Simulation summary

At the PBE0-1/3 level, Ag$_2$SnSe$_2$Te (Cmc2$_1$) (at 1.5 GPa) shows a calculated E$_g$ (direct) of 2.140 eV.
According to DFT (r2SCAN), CaCu$_2$Se$_2$ (P$\bar{3}$m1) (at the lattice parameters of CaCu$_2$S$_2$) has a directionally averaged hole effective mass (harmonic mean) of 0.330 m₀.
At the PET-OMat-S (machine-learned potential) level, LaMnP$_2$ (R$\bar{3}$m) shows an elastic constant C$_{44}$ of 59.36 GPa, a Poisson's ratio from the Hill-averaged bulk and shear moduli of 0.344, an isotropic aggregate V$_P$ of 5.600 km/s, a polycrystalline transverse sound velocity of 2.732 km/s and an elastic-constant Debye temperature T$_D$ of 344.8 K.
At the r2SCAN+rVV10 level, C$_{10}$H$_{10}$Au$_2$Cl$_2$N$_2$Se$_2$ (P$\bar{1}$) (remark: doubtful) shows an average electron effective mass of 4.30 m₀.
At the MACE-MPA-0 (machine-learned potential) level, NbPt (Pm-3m) (remark: without LO-TO splitting) shows a maximum zone-center phonon frequency (no LO-TO splitting) of 25 cm⁻¹.
At the DFT (r2SCAN) level, Pt5PbGe (P4/mmm) shows a calculated band gap of 0.0 eV.
At the DFT (r2SCAN) level, Ga$_5$ScN$_6$ (Pmm2) shows a calculated E$_g$ (direct) of 2.360 eV.
According to hybrid DFT (HSE06), ZrS$_2$ (P6$_3$mc) has a calculated E$_g$ (direct) of 2.429 eV and a directionally averaged hole effective mass (harmonic mean) of 0.810 m₀.
According to hybrid DFT (HSE06), Ba$_4$CuPdSi$_6$ (Fmm2) has a ΔE$_f$ of -0.5 eV/atom.
According to DFT (r2SCAN), BaCa$_2$NP (P4/mmm) (at 4.5 GPa) has a unit-cell parameter a of 4.705 Å, a D$_{calc}$ of 3.789 g/cm3, an average nearest-neighbor distance of 2.596 Å, a shortest bond length from Ca to its first coordination sphere of 2.353 Å, a longest Ca–neighbour distance in the first coordination sphere of 2.353 Å and a relative change in volume ΔV/V$_0$ of -6.704 %.
At the DFT (r2SCAN) level, CsCl-type NiTi shows a cell volume per atom of 13 Å3/atom. When NiTi (P21/m) is measured, the volume is 13.68 Å³/atom (diffraction).
At the DFT-PBEsol level, MnRh$_2$In (P4/mmm) (-2% (001) biaxial strain) shows a wavenumber of the lowest-lying optical phonon at the Brillouin zone centre (negative if imaginary) of 130.9 cm⁻¹.
According to DFT (r2SCAN), Sc2Rh4PbAl (P4/mmm) has a D$_{calc}$ of 9.571 g/cm3, an average nearest-neighbor distance of 2.715 Å, a unit-cell parameter a of 4.358 Å, a unit-cell parameter c of 6.722 Å and an average distance from the Pb site to its 14 nearest neighbors of 2.978 Å.
According to HSE06@PBE, a sheet of HfSSe has an electron affinity of 4.6 eV.
According to DFT-PBEsol, BaAg$_2$TiTeS$_2$Se (P1) has a cell volume per atom of 26 Å3/atom.
According to DD-r2SCANH, BaRhO$_6$I (P312) (at 15 GPa) has a calculated band gap of 4.8 eV.